[DFT-PBEsol] CdInAsS (R3m) (remark: without LO-TO splitting): highest zone-center phonon frequency = 270 cm⁻¹
[hybrid DFT (HSE06)] tantalum nickel silicide (TaNiSi) (F-43m), pressure: 5 GPa (remark: without LO-TO splitting): highest zone-center phonon frequency = 326 cm⁻¹
[DFT (r2SCAN)] Si3Ge2Sn (I-4m2), -3.6% uniaxial strain along [001], other dimensions held (remark: without LO-TO splitting): highest zone-center phonon frequency = 479 cm⁻¹
[DFT-PBEsol] Ga4B2As3Sb3 (P3m1), (0001) in-plane biaxial strain of +1% (remark: without LO-TO splitting): highest zone-center phonon frequency = 624 cm⁻¹
[SevenNet-0 (machine-learned potential)] copper zinc nitride (Cu6Zn2N) (P4/mmm) (remark: without LO-TO splitting): highest zone-center phonon frequency = 531 cm⁻¹
[PET-OMAD-S (machine-learned potential)] Ta-W compound TaW4 (R-3m) (remark: without LO-TO splitting): highest zone-center phonon frequency = 191 cm⁻¹
[DFT-PBEsol] zinc-blende mercury selenide (F-43m), (110) in-plane biaxial strain of -2% (remark: without LO-TO splitting): highest zone-center phonon frequency = 131 cm⁻¹ [experiment: unstrained HgSe (F-43m): highest zone-centre phonon = 132 cm⁻¹ (far-infrared reflectivity)]
[PET-OMat-S (machine-learned potential)] Ag-Rh compound Ag2Rh5 (I4/mmm), under uniaxial strain of +1% in the [001] direction (remark: without LO-TO splitting): highest zone-center phonon frequency = 219 cm⁻¹